Compound & Space group & System & Functional & Remark & Result & observed \\
\hline
CdZn$_3$S$_2$Te$_2$ & Cmm2 & -2% biaxial strain in the (010) plane & Stillinger-Weber (force field) & - & atomic volume 24.7 Å³/atom & - \\
InS & P$\bar{6}$m2 & +3% biaxial strain in the (0001) plane & PET-MAD-S 1.6+D3(BJ) (machine-learned potential) & - & softest optical mode frequency at q = 0 (negative if unstable) 24.33 cm^-1 & - \\
HfSSe & P3m1 & +1% biaxial strain in the (0001) plane & PBE+D3(BJ) & - & strain energy 2.056 meV/atom; average of the two in-plane principal stresses (tension taken as positive) 1.492 GPa & - \\
CoTe & P6$_3$/mmc & at 1 GPa & PBEsol & - & density of states N(E) averaged over approximately E$_F$ ± 0.2 eV 0.780 states/eV per atom; ⟨v$_F$⟩ 3.782 10⁵ m/s & - \\
Ta$_3$TiC$_4$ & Pm$\bar{3}$m & - & PBEsol & - & theoretical density 12.39 g/cc; mean NN distance 2.204 Å; a 4.408 Å; avg. NN distance at the Ti site (6 neighbors) 2.204 Å & - \\
ordered PtS$_{0.5}$Se$_{1.5}$ & P3m1 & - & r²SCAN+D3(BJ)+SOC & doubtful: it includes the strain energy of another functional's geometry & formation enthalpy -0.43 eV per atom & - \\
rock-salt ScN & Fm$\bar{3}$m & - & PBE & - & density of states N(E) averaged over approximately E$_F$ ± 0.2 eV 0.023 states/eV per atom & - \\
MgSnO$_3$ & R3m & +1% biaxial strain in the (0001) plane & rev-vdW-DF2 & - & softest optical mode frequency at q = 0 (negative if unstable) 39.88 cm^-1 & - \\
wurtzite MgSe & P6$_3$mc & - & PET-MAD-S 1.6+D3(BJ) (machine-learned potential) & - & formation enthalpy -1.47 eV per atom & MgSe (rocksalt, Fm-3m): formation enthalpy = -272.3 kJ/mol (298 K) \\
Ga$_2$BP$_3$ & Imm2 & at 20 GPa & r2SCAN & - & distance from boron to the furthest atom in its first coordination sphere 1.985 Å; volume change -13.19 % & - \\
ZnZrN$_2$ & Ima2 & on the lattice of SnZrN2 & PBE & doubtful & m$_h$* (harmonic average over directions) 0.862 m_0 & - \\
CoNiI$_4$ & C2/m & +2% biaxial strain in the (100) plane & rev-vdW-DF2 & - & total magnetic moment per atom 0.48 μ_B/atom & - \\
scheelite LaNbO$_4$ & - & +0.5% biaxial strain in the (001) plane & PET-MAD-S 1.6+D3(BJ) (machine-learned potential) & - & softest optical mode frequency at q = 0 (negative if unstable) 79.88 cm^-1 & - \\
ordered InP$_{0.6}$As$_{0.4}$ & R3m & +2.4% biaxial strain in the (0001) plane & PBE+D3 & doubtful: the gap is so narrow that the bands may be crossed or inverted & theoretical band gap E$_g$ 0.07 eV & InP0.6As0.4 (alloy, F-43m): band gap = 0.93 eV (film, 4 K, photoluminescence) \\
InBSb$_2$ & P3m1 & - & PBEsol & - & density of states N(E) averaged over approximately E$_F$ ± 0.2 eV 0.260 states/eV per atom; ⟨v$_F$⟩ 4.917 10⁵ m/s & - \\
InAlS3 & P63/mmc & at 6 GPa & PBE & - & atomic volume 19.7 Å³/atom & - \\
YSi$_2$TaO$_8$ & I$\bar{4}$m2 & - & r²SCAN+D3(BJ)-ATM & - & softest optical mode frequency at q = 0 (negative if unstable) 118.9 cm^-1 & - \\
Pt3PdGe2Si2 & Pm & +0.75% biaxial strain in the (010) plane & r²SCAN+rVV10 & - & density of states N(E) averaged over approximately E$_F$ ± 0.2 eV 0.252 states/eV per atom & - \\
ordered Cd$_{0.6}$Hg$_{0.4}$Te & R3m & - & PBE & - & a 4.697 Å; c-axis length 57.38 Å; theoretical density 6.255 g/cc; mean NN distance 2.871 Å; shortest Cd nearest-neighbour distance 2.867 Å; distance from cadmium to the furthest atom in its first coordination sphere 2.872 Å & - \\
Ge$_2$SiN$_4$ & P2$_1$/m & +3% biaxial strain in the (001) plane & SevenNet-0 (machine-learned potential) & - & atomic volume 12.4 Å³/atom & - \\
ordered PbS$_{0.5}$Te$_{0.5}$ & Pm & - & PBEsol & - & theoretical density 7.716 g/cc; mean NN distance 2.881 Å; a 4.479 Å; b 4.360 Å; c-axis length 6.326 Å; conventional unit cell angle β 90.71 degrees & - \\
Mg$_8$SnSiGe$_2$ & I4/mmm & - & HSE03 & - & theoretical band gap E$_g$ 0.29 eV & - \\
Hg$_2$BiBr & R$\bar{3}$m & - & MACE-MPA-0 (machine-learned potential) & - & softest optical mode frequency at q = 0 (negative if unstable) -36.72 cm^-1 & - \\
GeTi$_2$O$_6$ & C222 & on the lattice of GeHf2O6 & PBE & - & theoretical lowest direct band-gap energy E$_{dir}$ 3.004 eV & - \\